DFT results

Measurements on unstrained C18H10Cl2O2S2 (P-1) find an optical gap of 2.08 eV (295 K, optical spectroscopy). When triclinic C18H10Cl2O2S2 in P-1, #2 (+0.75% axial strain in the [100] direction) is calculated with LDA, the calculated minimum vertical band gap is 1.282 eV.